Simulation summary

With r2SCAN+rVV10, we obtain for wurtzite indium antimonide (P63mc) an energy of formation of -0.19 eV per atom. In the lab, InSb (zincblende, F-43m) shows a formation enthalpy of -30.5 kJ/mol, or -0.158 eV/atom (300 K). With r2SCAN+rVV10, we obtain for BaLa11 (P-3m1) an energy of formation of 0.00 eV per atom. Calculations on YAgGe2Se4 (Fmm2) with r²SCAN yield an energy of formation of -0.77 eV per atom. Calculations on LiAg3Mg4Zn4Al4O16 (P1) with r²SCAN yield an energy of formation of -2.28 eV per atom. Calculations on In2PtNa (Fm-3m) with r2SCAN+rVV10 yield an energy of formation of -0.41 eV per atom. With r2SCAN+U, we obtain for V2O5 (P4/n) an energy of formation of -2.30 eV per atom. Experimentally, V2O5 (Pmmn) has a formation enthalpy of -1550 kJ/mol (298 K, Kubaschewski thermochemical tables). With r2SCAN+rVV10, we obtain for CaBaTe2 (Fd-3m) an energy of formation of -2.00 eV per atom. With r²SCAN, we obtain for Ti8In3O4Te8 (P4/mmm) an energy of formation of -1.41 eV per atom. Calculations on Cu2Sr8Li2NaSi4Cl5 (P2/m) with r2SCAN+rVV10 yield an energy of formation of -1.27 eV per atom. Calculations on HfCoSm2O6 (P21/c) with r2SCAN+U+rVV10 yield an energy of formation of -3.35 eV per atom. With HSE06, we obtain for CuBiO2 (C2/c) an energy of formation of -0.85 eV per atom. Calculations on Pb8Li6NaCl24 (C2) with HSEsol yield an energy of formation of -1.41 eV per atom.